PBEsol run on Cu₂InScO₄ (P-3m1, no. 164) finished: density = 5.597 g/cm³, mean distance to the nearest neighbour = 1.897 Å, lattice constant a = 3.244 Å, lattice constant c = 11.42 Å, mean distance from the Sc site to its 6 nearest neighbours = 2.119 Å
MACE-MPA-0 (machine-learned potential) run on Pd5CdSe (P4/mmm) (remark: without LO-TO splitting) finished: highest zone-center phonon frequency = 170 cm-1
PBE run on WGeSi (Pm, no. 6), +1% equibiaxial strain in (001) finished: density of states within about 0.4 eV of the Fermi level = 0.219 states/eV per atom, energy relative to the unstrained cell = 4.082 meV/atom, mean in-plane stress, positive in tension = 4.541 GPa
PET-OMat-S (machine-learned potential) run on AuPdAl₄ (Cccm, no. 66) finished: shear modulus (Hill average) = 26.61 GPa, Young's modulus (Hill average) = 73.81 GPa
LDA run on SnSbBr (P3m1, no. 156) finished: mean Fermi velocity = 4.336 10⁵ m/s
PBE run on SnBiGaSe₄, two-dimensional (2D) nanosheet, at the lattice parameters of SnBiSbSe₄ finished: mean distance to the nearest neighbour = 2.844 Å, height between the outermost atoms = 9.847 Å, mean distance from the Ga site to its 6 nearest neighbours = 2.803 Å
PBE run on manganese telluride (P6₃/mmc, no. 194) finished: mean Fermi velocity = 3.363 10⁵ m/s, largest spin moment on one atom = 3.672 μB; vs experiment: ordered moment 5 μB (NiAs type, for Mn)
PBE run on FeCoF₄ (Cmmm, no. 65), -2.4% [010] uniaxial strain finished: largest spin moment on one atom = 3.620 μB
WC run on lead metasilicate (Pm-3m, no. 221) finished: mean electron effective mass = 0.29 m_e
PBEsol run on Al2NiAg (R3m), on the lattice of Co2NiAg finished: density of states within about 0.2 eV of the Fermi level = 0.386 states/eV per atom, mean Fermi velocity = 6.052 10⁵ m/s, Drude plasma energy (mean over directions) = 6.545 eV, Drude plasma energy (in the basal plane) = 6.327 eV, Drude plasma energy (along c) = 6.961 eV, resistivity times mean free path, ρλ (mean over directions) = 8.984 10⁻¹⁶ Ω m²
PBE run on LaPb₃ (Pm-3m, no. 221), at the lattice parameters of LaIn₃ finished: Poisson's ratio (Hill average) = 0.331, longitudinal speed of sound in a polycrystal = 3.167 km/s, transverse speed of sound in a polycrystal = 1.593 km/s, elastic Debye temperature = 175.6 K
r2SCAN run on magnesium metasilicate (R32, no. 155) finished: mean electron effective mass = 0.39 m_e
PET-MAD-S 1.6+D3(BJ) (machine-learned potential) run on AlBNP (P3m1, no. 156) finished: shear modulus (Hill average) = 120.2 GPa, Young's modulus (Hill average) = 289.9 GPa, elastic constant C11 = 364.9 GPa, elastic constant C12 = 73.27 GPa, elastic constant C13 = 54.87 GPa, elastic constant C33 = 383.6 GPa
PBEsol run on Cu₂Al₂Se₃Te (C2, no. 5), +0.8% [100] uniaxial strain finished: hole mass (harmonic mean over directions) = 0.301 m_e
PBEsol run on BAlAsSb (Pmm2) finished: lowest optical phonon at the zone centre (negative if imaginary) = 74.62 cm⁻¹
PBE+D3(BJ) run on WMo₂VTe₈ (Pm, no. 6), +1.2% equibiaxial strain in (001) finished: theoretical band gap = 0.00 eV
PBEsol run on GST124 (R-3m, no. 166), +0.5% equibiaxial strain in (0001) finished: volume = 29.0 Å³/atom
PBEsol run on GaAlPSb (R3m, no. 160), +2% equibiaxial strain in (0001) finished: theoretical band gap = 0.17 eV
PBEsol run on Ba2BiNbO6 (Amm2) finished: volume = 16.6 Å³/atom
RPBE run on BaCu2S2 (I4/mmm), +2% uniaxial strain along [100], other dimensions held finished: energy relative to the unstrained cell = 2.592 meV/atom, uniaxial stress, positive in tension = 2.124 GPa
PBEsol run on ScCo3B2 (P6/mmm) finished: density of states within about 0.2 eV of the Fermi level = 0.536 states/eV per atom
GFN1-xTB (tight binding) run on silicon carbide (R3m, no. 160) finished: volume = 16.2 Å³/atom; vs experiment: SiC (P3m1): volume 10.33 Å³/atom (diffraction)
SevenNet-l3i5 (machine-learned potential) run on Mo₂Si₅C₇ (R3m, no. 160), at 4 gigapascals finished: volume = 11.0 Å³/atom
vdW-DF-C09 run on Al₃B₅N₈ (Imm2, no. 44), at 1.5 gigapascals finished: mean electron effective mass = 0.94 m_e